First-principles data

DFT (PBE) predicts that MnTe2Zn (space group Pmmm) (biaxially strained by +0.75% in the (010) plane) has a magnetic moment per atom of 0.0 Bohr magnetons per atom. Measurements on CoPt (P4/mmm) find a net moment of 1.2 μB/atom. rSCAN gives L10 CoPt (space group P4/mmm) a magnetic moment per atom of 1.2 Bohr magnetons per atom. DFT (PBE) gives Na3NiSb2 (space group Ibam) a magnetic moment per atom of 0.0 Bohr magnetons per atom. WC gives La2MoN2O2 (space group P-6m2) (at a pressure of 6 GPa) a magnetic moment per atom of 0.1 Bohr magnetons per atom. hybrid DFT (HSE06) predicts that AlAuFeMn (space group F-43m) (lattice fixed to that of MnFeNiAl) has a magnetic moment per atom of 1.3 Bohr magnetons per atom. DFT (PBEsol) predicts that Co3Pd3In2Bi2 (space group Pmm2) (+2% biaxial strain in the (010) plane) has a magnetic moment per atom of 0.3 Bohr magnetons per atom. r2SCAN+rVV10 gives Co5Ni (space group P2/m) a magnetic moment per atom of 1.6 Bohr magnetons per atom. PW91 predicts that AuInNi (space group P6_3/mmc) (lattice fixed to that of NiCoIn) has a magnetic moment per atom of 0.0 Bohr magnetons per atom. PBE+U predicts that NaCr7O12 (space group Im-3) has a magnetic moment per atom of 0.9 Bohr magnetons per atom. RPBE predicts that WTiV2O8 (space group Pm) (+5.4% shear strain between [010] and [001]) has a magnetic moment per atom of 0.3 Bohr magnetons per atom. DFT (r2SCAN) predicts that ordered Ru2Si0.5Ge0.5 (space group P-6m2) has a magnetic moment per atom of 0.4 Bohr magnetons per atom. DFT (PBEsol) predicts that CoNiTi2O6 (space group R3) (+1.2% uniaxial strain along [0001]) (remark: not the ground state) has a magnetic moment per atom of 0.5 Bohr magnetons per atom.